## NiCu8Sn3 in I-4m2
DFT-PBEsol results
computed band gap E_g: 0.0 eV

## ZnMg5O6 in Cmmm, orthorhombic
r2SCANh results
computed band gap E_g: 4.5 eV

## FeRuV2 in P4/mmm, tetragonal, +0.8% isotropic strain within the (100) plane
LAK results
remark: doubtful
computed band gap E_g: 0.0 eV

## zinc silicon nitride in R3m, rhombohedral, +1.2% isotropic strain within the (0001) plane
DFT-PBEsol results
computed band gap E_g: 0.6 eV

## bcc elemental lithium, body-centred cubic before optimization
DFT-r2SCAN results
computed band gap E_g: 0.0 eV
experiment: band gap = 0 eV (bcc, a metal, no gap)

## SnCdO2 in P4mm, tetragonal, cell parameters taken from MgSnO2
DFT (LDA) results
computed band gap E_g: 0.4 eV

## Sn2Cu3Ni2Co in Pm, monoclinic, ε_[100] = +1.5%, uniaxial
DFT (LDA) results
computed band gap E_g: 0.0 eV

## BiSb3S6, sheet, +0.5% uniaxial strain in its plane, at right angles to a shortest lattice vector
PBE0@PBE results
computed band gap E_g: 3.0 eV

## WMo3Te8 in Pmm2, +1.5% shear strain between [010] and [001]
rSCAN results
computed band gap E_g: 0.8 eV

## Pb2TiS4Se2 in P-3m1, trigonal, cell parameters taken from TiSn2S4Se2
HSEsol results
computed band gap E_g: 0.0 eV

## TiSiO4 in F-43m
DFT-HSE06 results
computed band gap E_g: 5.9 eV

## AlGa2In3N6 in Cm, monoclinic, under +3.6% shear between [001] and [010]
HSE06@PBE results
computed band gap E_g: 1.5 eV

## AlGa2BAs4 in Pm, monoclinic
HSE06@PBE results
computed band gap E_g: 1.2 eV

## dialuminum trisulfide in R-3c, rhombohedral
DFT-HSE06 results
computed band gap E_g: 3.4 eV
experiment: Al2S3 (α, P61): band gap = 4.1 eV (300 K)

## indium mononitride in P63/mmc, hexagonal
DFT-HSE06 results
computed band gap E_g: 0.4 eV
experiment: InN (P63mc): band gap = 0.7 eV (approximate)

## Al2BiLaO6 in P4/mmm, tetragonal
GW (G0W0@PBEsol) results
computed band gap E_g: 4.1 eV

## zirconium(IV) silicate in F-43m, cubic
PW91 results
computed band gap E_g: 4.9 eV
experiment: ZrSiO4 (amorphous): band gap = 6.0 eV

## h-boron nitride in P63/mmc, hexagonal, +2.4% isotropic strain within the (0001) plane
r2SCANh results
computed band gap E_g: 4.7 eV
experiment: unstrained BN (hexagonal, P63/mmc): band gap = 5.96 eV (quasi-direct)

## PtVS2Se2 in P-3m1, trigonal
DFT-PBE results
computed band gap E_g: 0.0 eV

## HfAl2BaO6 in I-42m, tetragonal
HSE06@PBE results
computed band gap E_g: 5.2 eV

## zinc telluride in F-43m, cubic, +1% isotropic strain within the (001) plane
PW91 results
computed band gap E_g: 0.9 eV
experiment: unstrained ZnTe (cubic, F-43m): band gap = 2.2 eV (298 K)

## MoZrC2 in P4/mmm, tetragonal
DFT-PBE results
computed band gap E_g: 0.0 eV

## ordered Mg0.4Zn0.6S in R3m, rhombohedral, -1.5% isotropic strain within the (0001) plane
DFT-PBE results
computed band gap E_g: 2.4 eV

## ordered Ca0.5Sr0.5ZrO3 in P4/mmm, tetragonal
HSE06@PBE results
computed band gap E_g: 5.2 eV

## Cd2SeTe in Pmn21, +4.5% shear strain between [001] and [100]
HSE06@PBE results
computed band gap E_g: 1.0 eV

## ordered Hf0.5Zr0.5SiO4 in I-4m2, tetragonal, -0.8% isotropic strain within the (001) plane
PBE0@PBE results
computed band gap E_g: 7.6 eV

## RuFe in Pm-3m, cubic
r2SCAN+rVV10 results
computed band gap E_g: 0.0 eV

## ordered In0.25Ga0.375Al0.375N in Pm, monoclinic
DFT-r2SCAN results
computed band gap E_g: 1.9 eV

## Sn3HfO8 in Cmmm, orthorhombic, P = 4.5 GPa
HSE06@PBE results
computed band gap E_g: 2.6 eV

## rutile SnO2 in P42/mnm, at 4.5 GPa
DFT (LDA) results
computed band gap E_g: 0.8 eV
experiment: SnO2 (rutile, P42/mnm) at ambient pressure: band gap = 3.8 eV (powder, UV-vis-NIR diffuse reflectance)

## WMoO4 in P-6m2, -2% biaxial strain in the (0001) plane
DFT (LDA) results
computed band gap E_g: 0.9 eV

## InRh2Ge3 in Fmm2, orthorhombic
DFT-PBE results
computed band gap E_g: 0.0 eV